At the r2SCAN meta-GGA level, L10 CoNi (P4/mmm) shows a V/N of 11 Å3/atom.
According to PET-OMat-S (machine-learned potential), cubic perovskite YRh$_{3}$B has an aggregate compressional wave velocity V$_{P}$ of 5.766 km s⁻¹, a transverse sound velocity v$_{t}$ of the polycrystalline aggregate of 3.194 km s⁻¹ and a Debye temperature from elastic constants of 431.5 K.
At the PBEsol+D3(BJ)+SOC level, cesium tellurium iodide (Fm$\bar{3}$m) shows a theoretical direct band gap of 1.173 eV.
According to SevenNet-0+D3(BJ) (machine-learned potential), Mo4Se5Te3 (Pm) (-0.5% biaxial strain in the (001) plane) has a V/N of 22 Å3/atom.
According to DFT (PBE), Sc$_{3}$InN$_{4}$ (P$\bar{4}$3m) (+0.5% (111) biaxial strain) (remark: doubtful) has a harmonic mean of the directional hole effective masses of 3.583 m0.
At the DFT (PBE) level, ScGe$_{2}$GaTe$_{5}$ (P3m1) (lattice fixed to that of ScGe$_{2}$SbTe$_{5}$) shows a theoretical band-gap energy of 0.0 eV.
According to DFT (PBE), Sn$_{4}$SiC$_{3}$ (P3m1) has a theoretical band-gap energy of 0.0 eV.
At the DFT-LDA level, WZrTi$_{2}$Si$_{8}$ (Amm2) (lattice fixed to that of HfZrTi$_{2}$Si$_{8}$) shows an average DOS within approximately ±0.4 eV of the Fermi level of 0.434 states/eV per atom.
At the PET-OMAD-S (machine-learned potential) level, Li$_{2}$AuGe (F$\bar{4}$3m) shows a V/N of 14 Å3/atom. As measured, Li2AuGe (F-43m) has a volume of 14.68 Å³/atom (diffraction).
At the PET-MAD-S 1.6 (machine-learned potential) level, face-centered cubic lithium (+1% (111) biaxial strain) shows an energy relative to the unstrained structure of 0.419 meV atom⁻¹ and a mean in-plane stress (negative in compression) of 0.329 GPa.
At the DFT-LDA level, MoSn$_{2}$ (P6$_{2}$22) shows a mass density of 9.863 g/cm3, a ⟨d$_{NN}$⟩ of 2.859 Å, a unit cell dimension a of 5.143 Å, a lattice parameter c of 7.351 Å and a mean distance d$_{avg}$ of the 14 nearest atoms from the Sn site of 3.107 Å.
According to DFT-LDA, Y$_{2}$Sc$_{4}$InN$_{7}$ (Cm) (uniaxial strain ε = -0.75% along [100]) has a longest Sc–neighbour distance in the first coordination sphere of 2.326 Å and an average Poisson strain of 0.185 %.
According to PBE0, Ca$_{2}$AlTaO$_{6}$ (P4/mmm) has a theoretical direct band gap of 4.396 eV.
According to DFT (PBEsol), Co3Al5 (Pm) (-1% biaxial strain in the (001) plane) has a unit cell dimension a of 4.230 Å, a b-axis lattice constant of 2.736 Å, a lattice parameter c of 8.825 Å, a mass density of 5.216 g/cm3, a ⟨d$_{NN}$⟩ of 2.419 Å and a shortest center-to-vertex distance in the Al coordination polyhedron of 2.364 Å.
According to MS2, ZrHfN2 (P4/mmm) has a V/N of 12 Å3/atom.
According to HSE06@PBE, γ-tellurium dioxide (P2$_{1}$2$_{1}$2$_{1}$) (uniaxial strain ε = +1.6% along [100]) has a theoretical direct band gap of 4.371 eV. Experiment gives unstrained TeO2 (alpha-TeO2 (paratellurite), P41212) a smallest direct gap of 3.79 eV (powder, diffuse reflectance spectroscopy).
At the rev-vdW-DF2 level, AlSb$_{2}$PTe$_{5}$ (P$\bar{3}$m1) (P$\bar{3}$m1 ordering, 0% unlike pairs) shows an average DOS within approximately ±0.4 eV of the Fermi level of 0.472 states/eV per atom and an energy relative to the P3m1 ordering of 0.990 meV atom⁻¹.
According to r2SCAN meta-GGA, CuMg (Pm$\bar{3}$m) (sheared by +1.5% between the [001] and [110] axes) has a ⟨d$_{NN}$⟩ of 2.679 Å, a shortest center-to-vertex distance in the Mg coordination polyhedron of 2.679 Å and a longest Mg–neighbour distance in the first coordination sphere of 2.717 Å.
According to r²SCAN+rVV10, Mo$_{4}$S$_{7}$Se (Cm) has a harmonic mean of the directional hole effective masses of 0.707 m0.
At the vdW-DF-cx level, Sn2Si4C5Ge (Pm) (remark: doubtful: it includes the strain energy of another functional's geometry) shows a ΔH$_{f}$ of 0.2 eV/atom.
According to DFT (PBE), ZrSi$_{2}$O$_{6}$ (C222) (sheared by +4.5% between the [001] and [100] axes) has an electron band mass of 0.66 m0.
At the DFT (PBEsol) level, VCl (Fm$\bar{3}$m) (remark: not the ground state) shows a theoretical band-gap energy of 0.0 eV.
At the DFT (PBE) level, LiF (Fm-3m) (at 5 GPa) shows a theoretical direct band gap of 9.202 eV. Measurements on LiF (Fm-3m) at ambient pressure find a band gap of 13.6 eV (direct).
At the DFT (PBE) level, an isolated sheet of ScSbSeTe$_{2}$ shows a ⟨d$_{NN}$⟩ of 2.782 Å, a z$_{max}$ − z$_{min}$ of the atomic positions of 6.953 Å, a unit cell dimension a of 4.079 Å, a b-axis lattice constant of 7.421 Å and a mean distance d$_{avg}$ of the 6 nearest atoms from the Sc site of 2.860 Å.
According to GW (G₀W₀@PBE), CaCd2Sb2 (P-3m1) (remark: doubtful: the step to a band edge, which was taken from another method's bands, may not hold here) has a theoretical band-gap energy of 0.5 eV.
At the DFT-LDA level, PbSnO3 (Pm-3m) (at 5 GPa) shows a unit cell dimension a of 3.999 Å, a mass density of 9.708 g/cm3 and a ⟨d$_{NN}$⟩ of 2.165 Å. In the lab, PbSnO3 (phase not stated) at ambient pressure shows a density of 8.1 g/cm³.
At the DFT (PBE) level, Ni$_{2}$GeSi (Pmc2$_{1}$) (uniaxial strain ε = +3% along [001]) shows a longest Si–neighbour distance in the first coordination sphere of 2.794 Å and an average Poisson strain of -1.052 %.
At the r2SCAN meta-GGA level, lead zirconate (Cmcm) (uniaxial strain ε = +1.6% along [100]) shows a V/N of 14 Å3/atom. In the lab, unstrained PbZrO3 (Pbam) shows a volume of 14.25 Å³/atom (300 K, diffraction).
At the PBE+D3(BJ) level, aluminum oxychloride (Pmmn) shows a polycrystalline shear modulus in the Voigt-Reuss-Hill approximation of 34.40 GPa, an isotropic Young's modulus in the Voigt–Reuss–Hill (VRH) scheme of 83.58 GPa and a Hill-averaged Poisson ratio of 0.215.
At the optB88-vdW level, Si$_{4}$Ge$_{3}$Sn (Cm) (uniaxial strain ε = +1.6% along [010]) (remark: doubtful: the gap is so narrow that the bands may be crossed or inverted) shows a theoretical direct band gap of 0.115 eV.
At the HSE06@PBE level, Al$_{3}$InAs$_{4}$ (P$\bar{4}$3m) (uniaxial strain ε = -0.5% along [110]) shows a theoretical direct band gap of 1.878 eV.
At the HSE06@PBE level, β-Ga2Se3 (Cc) (-1% biaxial strain in the (100) plane) shows a theoretical direct band gap of 1.803 eV. When unstrained Ga2Se3 (β, Cc) is measured, the band gap is 1.98 eV (300 K, electrical).